Simulation summary

formula	space group	method	mean atomic volume [A^3/atom]	experiment
ScInN2	C2/m	DFT (PBEsol)	12	-
cadmium magnesium zinc telluride CdMg2ZnTe4	Pm, No. 6	DFT (PBEsol)	32	-
SnSiO4	P2	MACE-MPA-0 (machine-learned potential)	16	-
MgGeTi2O6	R3, No. 146	DFT-LDA	11	-
Mg3Cu5	Amm2	PET-MAD-S 1.6 (machine-learned potential)	14	-
intermetallic PdPtCu6	Fm-3m, No. 225	r2SCAN meta-GGA	12	-
scandium aluminum nitride ScAlN2	P4/mmm, No. 123	MACE-MPA-0 (machine-learned potential)	10	-
α-CdSO4	Pmn2_1, No. 31	SevenNet-0 (machine-learned potential)	13	volume 12.12 Å³/atom (diffraction)
cadmium mercury telluride CdHgTe2	P-4m2, No. 115	Stillinger-Weber (force field)	34	-
Heusler TiFe2Sn	Fm-3m	SevenNet-l3i5 (machine-learned potential)	14	volume 14.01 Å³/atom (diffraction)
magnesium zinc telluride Mg3ZnTe4	Cmmm, No. 65	r2SCAN meta-GGA	26	-
rutile MoO2	P4_2/mnm, No. 136	MACE-MPA-0 (machine-learned potential)	12	volume 11.02 Å³/atom (diffraction)
InGa3P2Sb2	Fmm2	DFT (PBEsol)	25	-
InAl7P6As2	C2, No. 5	DFT (PBE)	22	-
Zn2PI	P3m1, No. 156	r2SCAN meta-GGA	26	-
YCBr	C2/m	vdW-DF-cx	21	-
Ti4Al3Si4Ge	C2	DFT (PBEsol)	15	-
platinum telluride PtTe	P6_3/mmc, No. 194	PET-OMat-S (machine-learned potential)	22	volume 19.93 Å³/atom (diffraction)
tin germanide SnGe	F-43m, No. 216	DFT (PBE)	30	-
intermetallic WMoIrCu5	Amm2, No. 38	DFT (PBEsol)	13	-
TiSn3Si4S16	I-4m2	DFT-LDA	21	-
SnGe3	Pmn21	PET-OMat-S (machine-learned potential)	27	-
CdSbGaS4	C2	SevenNet-0 (machine-learned potential)	27	-
In2AsO5	P-1, No. 2	DFT-LDA	13	-